Computed values

HfSc₅C₄(100) surface (space group C2/m) was studied in r2SCAN, where its work function equals 3.4 eV.
Ni₂Si₃(0001) surface (space group P6₃/mmc) (slab: large) was studied in BEEF-vdW, on RPBE's structures, where its BEEF-vdW sulfur adsorption energy E_ads equals -1.36 eV.
AgHg3Cl8 (space group P-1) was studied in r2SCAN+rVV10, where its net magnetic moment μ equals 0.0 μB/atom.
Ag₃Pt₇ (space group Amm2) was studied in r2SCAN, where its modulus of rigidity (G) equals 57 GPa and its Young's modulus E equals 155 GPa.
Within the study of a defect (r2SCAN, against HSE06's band edges), interstitial Cu in Si2ON2 (space group Cmc21) is found to have a ΔHf of the defect at EF = E_VBM + Eg/2 in its most favorable growth limit of 2.68 eV and a ΔEf of the interstitial (EF at mid-gap, μ of the pure element) of 2.68 eV.
Within RPBE, Ga₂AuTi(111) surface (space group P4/mmm) is found to have a RPBE adsorption energy of H of -0.014 eV.
Within r2SCAN, TcCo5In2 (space group I4/mmm) is found to have a volume of 14 Å³/atom.
rock-salt PrN was studied in r2SCAN, where its crystallographic density Dx equals 7.25 g/cm^3. As measured, it has a density of 7.467 g/cm³ (NaCl type).
Within r2SCAN+rVV10, Cu₄S₃I (space group P3m1) is found to have a crystallographic density Dx of 5.28 g/cm^3, a formation energy with respect to competing phases of 42 meV/atom, a cohesive energy Ec of 3.63 eV atom⁻¹ and a D(EF) of 0.24 per eV per atom.
The (0001) surface of Ba6Pt2Zn (space group P-31m) was studied in r2SCAN, where its work function equals 2.7 eV.
Ag in an interstitial position (Agᵢ) in Sn₂Cd₂SbAs₃ (space group C2) was studied in the study of a defect (r2SCAN+rVV10, against HSE06's band edges), where its ΔHf of the defect at EF = E_VBM + Eg/2 in its most favorable growth limit equals 0.77 eV and its ΔEf of the interstitial (EF at mid-gap, μ of the pure element) equals 0.76 eV.
Within HSE06, GaAgTeS (space group Cc) is found to have a calculated minimum direct energy gap of 1.58 eV, a calculated SOC-corrected band gap of 1.50 eV, a crystallographic density Dx of 5.39 g/cm^3 and a formation energy with respect to competing phases of 30 meV/atom.
Within HSE06, kesterite-type ZnCu₂SiTe₄ (spin polarisation off) is found to have a calculated band gap of 1.4 eV. In experiments on ZnCu2SiTe4 (stannite, I-42m), the band gap is 1.47 eV (300 K, direct).
Within a hydrogen-like model (on r2SCAN's band mass), a Br-for-Se substitution (BrSe) in Zn₂MgSe₃ (space group Cc) (remark: a hydrogen-like estimate) is found to have a deepest defect energy level above the VBM or below the CBM, whichever is closer (DFT-HSE06) of 0.03 eV and a HSE06 dopant donor ionization energy EC − ED of 0.03 eV.
Within r2SCAN, a neutral N vacancy in HfZr3N2 (space group P-3m1) is found to have a M_tot(with vacancy) − M_tot(pristine) of -1.66 μB.
GaPt₈ (space group I4/mmm) was studied in r2SCAN, where its modulus of rigidity (G) equals 65 GPa and its Young's modulus E equals 179 GPa.
Be2Ge2AsP3 (space group C2) was studied in r2SCAN, where its crystallographic density Dx equals 3.81 g/cm^3, its formation energy with respect to competing phases equals 4 meV/atom and its cohesive energy Ec equals 3.86 eV atom⁻¹.
ordered Hf₀.₈₇₅Ti₀.₁₂₅O₂ (space group P2) was studied in HSE06, where its calculated band gap equals 5.2 eV.
Within a search for surface states (r2SCAN+rVV10), LuPrSe₃ (space group Cmcm) (remark: may differ on a face or cut of like energy; 4f levels left out) is found to have a calculated band gap narrowing due to unoccupied surface states of 0.00 eV, a calculated in-gap extent of occupied surface states above the bulk VBM of 0.00 eV and a calculated part of the energy gap Eg taken up by surface states of 0.00 eV.
Ca₂SiO₄ (space group Fd3̄m) was studied in a search for surface states (r2SCAN), where its surface band gap (semilocal DFT) equals 2.65 eV.
ordered Ta₀.₅Nb₀.₅O₂ (space group I4₁/a) was studied in r2SCAN, where its E_form equals -2.8 eV atom⁻¹.
Within r2SCAN, Ga₂CuTe₄(110) surface (space group I4̄) is found to have a surface energy σ of 0.4 J/m^2.
Dy₄Se₃(011̄8) surface (space group R3̄m) was studied in r2SCAN (remark: on (01−18), next to Dy), where its Ea(H₂* dissociation, r2SCAN) equals 0.04 eV, its H₂ dissociated-state energy with the fragments next to each other (r2SCAN meta-GGA) equals -1.80 eV and its DFT-r2SCAN transition-state energy for bond cleavage in H₂ equals -0.13 eV.
Within r2SCAN, MnCoGa2 (space group P4/mmm) is found to have a net magnetic moment μ of 0.6 μB/atom. Experimentally, MnCoGa2 (Fm-3m) has a saturation moment per atom of 0.335 μB (5 K, magnetometry).